DFT-r2SCAN run on SnGe₂SiO₈ (space group C2/m), (001) biaxial strain, ε = +1% finished: m_h* (harmonic average over directions) = 1.413 m0, E_strain = 2.357 meV atom⁻¹, direction-averaged in-plane stress σ_ip (positive for tension) = 4.291 GPa
GLLB-SC run on high quartz (SiO₂), (0001) biaxial strain, ε = +2% (remark: doubtful) finished: m_h* (harmonic average over directions) = 3.075 m0
mBJ run on Ga2AlN3 (space group P63mc), -3% biaxial strain in the (10-10) plane finished: m_h* (harmonic average over directions) = 0.722 m0
DFT-PBE run on LuAlTa₂Se₈ (space group Cm) finished: m_h* (harmonic average over directions) = 0.534 m0
DFT-PBEsol run on ZrTiO₄ (space group C2/m) finished: m_h* (harmonic average over directions) = 2.622 m0
LDA (VWN) run on Na₂LaYO₄ (space group C2/m), under uniaxial strain of -1% in the [100] direction finished: m_h* (harmonic average over directions) = 1.462 m0
DFT-PBEsol run on spinel MgGa₂O₄ (space group Fd3̄m), -3% (001) biaxial strain, out-of-plane dimension fixed (remark: doubtful) finished: m_h* (harmonic average over directions) = 1.361 m0
DFT-PBEsol run on Si2CGe (space group I-42d) finished: m_h* (harmonic average over directions) = 0.840 m0
DFT-PBE run on Hf3Se5S, sheet, +1.6% biaxial strain in its plane finished: m_h* (harmonic average over directions) = 0.203 m0, E_strain = 4.385 meV atom⁻¹, avg. in-plane σ_2D (tension > 0) = 1.261 N/m
r2SCAN+rVV10 run on Li₂CaGeO₄ (space group I4̄2m), (001) biaxial strain, ε = -1% finished: m_h* (harmonic average over directions) = 2.463 m0, E_strain = 1.360 meV atom⁻¹, direction-averaged in-plane stress σ_ip (positive for tension) = -2.032 GPa
DFT (LDA) run on Ge4Se3S (space group Cmc21) finished: m_h* (harmonic average over directions) = 0.311 m0, energy relative to the Pm ordering = -0.292 meV atom⁻¹
PBE+D3(BJ) run on WMoS3Te (space group P3m1) finished: m_h* (harmonic average over directions) = 0.843 m0
DFT-PBEsol run on alpha-CsPbBr₃, under uniaxial strain of +1.5% in the [110] direction finished: m_h* (harmonic average over directions) = 0.136 m0, E_strain = 0.358 meV atom⁻¹, uniaxial tensile stress (negative in compression) = 0.215 GPa [lab value: unstrained CsPbBr3 (Pnma): hole mass = 0.24 m_e (single crystal, angle-resolved photoelectron spectroscopy)]
r2SCAN+D3(BJ)-ATM+SOC run on InGaAl₂N₄ (space group P6̄m2), under 2 GPa finished: m_h* (harmonic average over directions) = 0.599 m0
optB88-vdW run on 2H-MoTe₂ (space group P6₃/mmc) finished: m_h* (harmonic average over directions) = 1.355 m0
DFT-PBE run on ScTaO₄ (space group P4̄m2) finished: m_h* (harmonic average over directions) = 1.363 m0
vdW-DF run on Sn3ZrS4Se4 (space group P-3m1) finished: m_h* (harmonic average over directions) = 0.642 m0
r2SCAN+rVV10 run on HfSiO₄ (space group P6̄m2), (0001) biaxial strain, ε = -3% finished: m_h* (harmonic average over directions) = 1.825 m0, E_strain = 18.70 meV atom⁻¹, direction-averaged in-plane stress σ_ip (positive for tension) = -4.117 GPa
PBEsol+U run on BaSnTi₂O₆ (space group P4mm) finished: m_h* (harmonic average over directions) = 0.702 m0
optB88-vdW run on Pb₄Sn₂Bi₂O₁₃ (space group Imm2) finished: m_h* (harmonic average over directions) = 1.768 m0
DFT-r2SCAN run on SrAl2TiO6 (space group R32), at 2.5 GPa finished: m_h* (harmonic average over directions) = 1.316 m0
DFT-PBE run on MgZnO2 (space group R-3m), +1.5% biaxial strain in the (0001) plane finished: m_h* (harmonic average over directions) = 1.183 m0, E_strain = 4.316 meV atom⁻¹, direction-averaged in-plane stress σ_ip (positive for tension) = 4.798 GPa
PBE+D3(BJ) run on Hf₂ZrTiS₈ (space group P2/m), shear strain of +2.25% between the [010] and [001] directions finished: m_h* (harmonic average over directions) = 0.545 m0, E_strain = 0.424 meV atom⁻¹, tangential stress = 0.320 GPa
DFT (LDA) run on KBe₂BO₃F₂ (space group R32), under 20 GPa finished: m_h* (harmonic average over directions) = 1.852 m0